Benchmark for Dy2MoO6 (C2/c)

### Volume
| source | value | notes |
|---|---|---|
| r²SCAN+U | 12.66 Å³/atom | calculated |
| r2SCAN | 12.67 Å³/atom | calculated |
| HSE06 | 12.71 Å³/atom | calculated |
| experiment | 12.88 Å³/atom | diffraction |